crystal  symmetry  case  functional  remark  result  experiment
CuAu-I-type GaSb0.5As0.5  -  -  PBE  -  elastic stiffness constant C44 40.63 GPa; Poisson's ratio νH in the Hill approximation 0.243; HV (empirical estimate) 4.923 GPa; polycrystalline P-wave velocity 4.308 km/s; polycrystalline shear wave velocity 2.509 km/s; elastic Debye temperature θD 276.4 K  -
LiLaTi2O6  I-42m, No. 121  at a pressure of 6 GPa  mBJ  -  CBM effective mass 0.97 m_e  -
RuCu3  Fm-3m, No. 225  -  PBE  -  average DOS within approximately ±0.2 eV of the Fermi level 1.111 states/eV per atom; spin polarization near the Fermi level -63.49 %; maximum local spin moment 1.060 μ_B  -
Fe3TeO6  R3, No. 146  -  r2SCAN  doubtful: two programs disagree under PBEsol  ⟨d⟩ from the Te site to its 3 NNs 2.085 Å  -
AlB2-type HfB2  P6/mmm  -  rev-vdW-DF2  -  average DOS within approximately ±0.2 eV of the Fermi level 0.101 states/eV per atom  -
B20 ruthenium monosilicide  -  -  HSE06  -  computed Eg^dir 0.956 eV  band gap 0.31 eV (activated resistivity)
Sr2CaF6  Immm, No. 71  +3.6% biaxial strain in (001), no Poisson relaxation  PBEsol  -  frequency of the lowest Γ-point optical mode (negative values denote imaginary frequencies) 96.57 cm⁻¹; orientationally averaged electronic relative permittivity εr,∞ 2.252  -
ordered Si0.5Ge0.5  Cm, No. 8  -  PBEsol  -  heat of formation 0.01 eV per atom  -
Ga7Sb6As  R3m, No. 160  -  MS2  -  computed energy band gap 0.00 eV  -
TiSiO4  Cmmm  -1.5% biaxial strain in the (001) plane  PBE  -  computed energy band gap 1.17 eV  -
Cu2HgSiTe4  I-42m, No. 121  at a pressure of 4 GPa  PBEsol  -  cell parameter a 5.983 Å; c 11.51 Å; density ρ 6.980 g/cm3; avg. NN distance rNN 2.527 Å; ⟨d⟩ from the Hg site to its 4 NNs 2.767 Å  Cu2HgSiTe4 (tetragonal, I-42m) at ambient pressure: a = 6.092, c = 11.831 Å, density 6.5416 g/cm³ (calculated from X-ray cell)
IrNi3Ge2Si2  Pm  at 3 GPa  LDA  -  average DOS within approximately ±0.2 eV of the Fermi level 0.273 states/eV per atom  -
Ag3In  P-3m1  +1.2% biaxial strain in the (0001) plane  PET-OMat-S (machine-learned potential)  -  frequency of the lowest Γ-point optical mode (negative values denote imaginary frequencies) 40.95 cm⁻¹  -
Ni3Sn3Sb  Cm  +1% biaxial strain in the (100) plane  vdW-DF-C09  -  atomic volume 18.1 A^3/atom  -
PdNi2  P-3m1, No. 164  -  EAM (force field)  -  frequency of the lowest Γ-point optical mode (negative values denote imaginary frequencies) 83.93 cm⁻¹  -
tin(IV) bromide (SnBr4)  P21/c, No. 14  at a pressure of 6 GPa  LDA  -  hole effective mass (harmonic mean over directions) 0.670 m_e  -
ordered K0.5Li0.5NbO3  R3m, No. 160  -0.8% (0001) biaxial strain  PBE  -  total energy per atom referenced to zero strain 0.837 meV per atom; avg. in-plane stress (+ = tension) -0.981 GPa  -
Ni3AgBi  P-6m2, No. 187  -  r2SCAN+rVV10  doubtful: it includes the strain energy of another functional's geometry  heat of formation 0.39 eV per atom  -
Mn2FeO6  -  two-dimensional (2D) nanosheet  PBE  not the ground state  magnetic moment 0.89 μB/atom  -
RbLaS2  R-3m, No. 166  +2% biaxial strain in (0001), no Poisson relaxation  WC  -  total energy per atom referenced to zero strain 6.592 meV per atom; avg. in-plane stress (+ = tension) 1.960 GPa  -
Cu2AuCl3  P-3m1, No. 164  -  r2SCAN  doubtful  average DOS within approximately ±0.2 eV of the Fermi level 0.171 states/eV per atom  -
ordered NiSi0.25Ge0.75  Pm, No. 6  +2% (010) biaxial strain  PBE  doubtful  total energy per atom referenced to zero strain 4.469 meV per atom  -
AuBiSn2O6  Pmm2, No. 25  -  PET-MAD-S 1.6 (machine-learned potential)  -  atomic volume 13.5 A^3/atom  -
ZrTiO4  Pc  -3.6% biaxial strain in the (010) plane  PBEsol  -  CBM effective mass 2.04 m_e  -
Ga3As2Sb  P3m1, No. 156  -  PET-MAD-S 1.6 (machine-learned potential)  -  atomic volume 24.8 A^3/atom  -
ordered Sr0.5Ca0.5TiO3  I-42m, No. 121  -1.2% (001) biaxial strain  r2SCAN  doubtful  CBM effective mass 0.87 m_e  -
27R-SiC  R3m  +1% biaxial strain in the (0001) plane  r2SCAN  -  cell parameter a 3.108 Å; c 67.87 Å; density ρ 3.166 g/cm3; avg. NN distance rNN 1.893 Å; minimum distance from C to its nearest neighbors 1.890 Å; d_max from C to its first coordination shell 1.900 Å  unstrained SiC (27R, R3m): a = 3.08, c = 68 Å, density 3.21 g/cm³
MoCrO5S  Pm, No. 6  -1% (001) biaxial strain  PBE+D3(BJ)  -  frequency of the lowest Γ-point optical mode (negative values denote imaginary frequencies) 35.68 cm⁻¹  -
GeHf3O8  C2/m, No. 12  -  PBE  -  atomic volume 11.9 A^3/atom  -
MoRh5  Cm, No. 8  -  LDA  -  atomic volume 13.5 A^3/atom  -
WAsBr  P-6m2  at 1.5 GPa  optB88-vdW  -  average DOS within approximately ±0.2 eV of the Fermi level 0.742 states/eV per atom  -
PbCdSSe  R3m, No. 160  -  PBE  -  CBM effective mass 0.50 m_e  -